Calculated properties

At the HSE06+D3(BJ) level, an atomically thin sheet of TaPdTe₅ (space group Cmcm) (layer number N = 1) shows a calculated band gap of 0.00 eV. As measured, bulk TaPdTe5 (layered orthorhombic, Cmcm) has a band gap of 0 eV (metallic, no gap).
According to HSE06, a (101)-oriented NiAu₄Ag surface (space group P4/mmm) (film thickness 11.1 Å) has a calculated band gap of 0.00 eV.